[DFT-HSE06] Cu₂HgS₂Se₂Sn (space group Fmm2): calculated smallest direct gap = 0.571 eV
[PET-OMat-S (machine-learned potential)] AuZn₂ (space group Immm) (remark: doubtful; without LO-TO splitting): highest Γ-point phonon frequency = 169 cm-1
[LDA (VWN)] Fe₂P₂U (space group P4/nmm): calculated band gap = 0.00 eV
[SevenNet-0 (machine-learned potential)] Co₄PtTi₅ (space group P4/mmm): mean atomic volume = 13.7 A^3/atom
[DFT-PBEsol] Cu₂SiTe₄Zn (space group Fmm2): absorption edge at α = 10 μm⁻¹ = 1.237 eV, reflectance R at λ = 589 nm = 34.49 %, real part of the complex refractive index at 589 nm = 3.626, extinction coefficient κ (λ = 589 nm) = 0.861, real part of the complex refractive index at 193 nm = 1.486, extinction coefficient κ (λ = 193 nm) = 2.217
[WC] P₂YbZn₂ (space group P3̄m1) (remark: doubtful: the average over energy may be far from the value at the Fermi level itself, and can even change the other way): mean density of states in a window of roughly ±0.2 eV centred on EF = 1.066 states/eV per atom
[DFT-PBEsol] Pd8TeSe (space group C2), +2% biaxial strain in the (001) plane, other dimensions held: mean density of states in a window of roughly ±0.2 eV centred on EF = 0.714 states/eV per atom, energy difference ΔE with respect to the unstrained lattice = 12.51 meV atom⁻¹, mean in-plane stress (negative in compression) = 6.003 GPa
[HSE06+D3(BJ)] C₄H₁₂CdI₂N₄O₄ (space group Fdd2): calculated band gap = 4.81 eV
[WC] In2Al2PAs3 (space group Cmmm): mean density of states in a window of roughly ±0.2 eV centred on EF = 0.479 states/eV per atom
[r2SCAN+rVV10] AuMo₂Se₄ (space group Fd3̄m) (remark: not the ground state): mean density of states in a window of roughly ±0.4 eV centred on EF = 0.415 states/eV per atom, near-EF spin polarization = 84.67 %, max. atomic spin moment ms = 2.197 μB
[DFT-r2SCAN] TiTaNbCo (space group F-43m): bulk modulus B0 = 183 GPa
[DFT-PBEsol] F₈Ga₂Hf (space group C2/m): mean atomic volume = 14.3 A^3/atom
[MACE-MPA-0 (machine-learned potential)] LaO₃Sc (space group P3m1), lattice parameters set to LaYO₃ values: softest optical mode frequency at q = 0 (negative if unstable) = 104.4 cm-1
[DFT-r2SCAN] Al₃Ru₂ (space group I4/mmm): unit-cell parameter a = 3.078 Å, c = 14.26 Å, mass per unit volume = 6.958 g/cm³, avg. NN distance rNN = 2.540 Å, shortest Ru–neighbor distance in the first coordination shell = 2.512 Å, d_max from Ru to its first coordination shell = 3.078 Å
[DFT-r2SCAN] Cd₂Ga₃Zn₃ (space group R32): mean atomic volume = 17.9 A^3/atom
[AM05] Ru₆TaTi₅ (space group Cmmm), (100) plane strained biaxially by -2%: mean density of states in a window of roughly ±0.4 eV centred on EF = 0.483 states/eV per atom
[DFT-HSE06] ScCsSe2O8 (space group P-3m1): absorption edge at α = 10 μm⁻¹ = 6.536 eV, reflectance R at λ = 589 nm = 5.808 %, real part of the complex refractive index at 589 nm = 1.635, extinction coefficient κ (λ = 589 nm) = 0.000, real part of the complex refractive index at 193 nm = 2.073, extinction coefficient κ (λ = 193 nm) = 0.086
[MACE-MPA-0 (machine-learned potential)] ZrCoGe (space group P63/mmc) (remark: without LO-TO splitting): highest Γ-point phonon frequency = 269 cm-1
[DFT-HSE06] B2 BaS: mean atomic volume = 27.9 A^3/atom; vs lab value: BaS (Fm-3m): volume = 32.58 Å³/atom (diffraction)
[DFT-r2SCAN] γ''-FeN: mean density of states in a window of roughly ±0.2 eV centred on EF = 0.569 states/eV per atom, mean magnitude of the group velocity on the Fermi surface = 3.991 10⁵ m/s, arithmetic mean of the Voigt and Reuss shear moduli = 90.29 GPa, polycrystalline Young's modulus (Hill) = 245.9 GPa, C11 = 371.9 GPa, C12 = 259.4 GPa
[DFT-HSE06] CrPSe₄ (space group C2/m): calculated band gap = 0.00 eV
[DFT-r2SCAN] As₄Ga₇P₂Sb (space group R3m): unit-cell parameter a = 4.011 Å, c = 68.84 Å, mass per unit volume = 5.045 g/cm³, avg. NN distance rNN = 2.431 Å
[r2SCAN+D3(BJ)] Pt₂S₂Se₄V (space group P3m1), ferromagnetic order: mean atomic volume = 20.0 A^3/atom
[PET-OMat-S (machine-learned potential)] C₂P₂Ti₃V (space group P3̄m1): mean atomic volume = 12.2 A^3/atom
[GW (G0W0@HSE06)] S₃Sb₄Se₂Te (space group P3m1), uniaxial strain ∥ [11̄00]: -1.5%: calculated band gap = 0.75 eV
[DFT-r2SCAN] RbAsH4 (space group C2): hole conductivity effective mass (directional harmonic mean) = 0.915 m0
[N12] Ag₄MoNi₃ (space group R3m): total magnetic moment per atom = 0.08 Bohr magnetons per atom
[PET-OMat-S (machine-learned potential)] GaScZn₂ (space group Cmcm) (remark: without LO-TO splitting): highest Γ-point phonon frequency = 232 cm-1
[r2SCAN+rVV10] BrCl₂Li₂Rb (space group Immm): electron effective mass = 0.41 m0
[DFT-r2SCAN] Fe3Sn2Ge (space group P6/mmm), spins parallel: total magnetic moment per atom = 1.20 Bohr magnetons per atom
[r2SCAN+D4] C₃₀H₃₆Br₂N₂O₄ (space group P1̄), at 1 gigapascals (remark: doubtful: the cell isn't fully relaxed): hole conductivity effective mass (directional harmonic mean) = 2.143 m0
[HISS] Pd₃Pt₃ScY₅ (space group Imm2): calculated band gap = 0.00 eV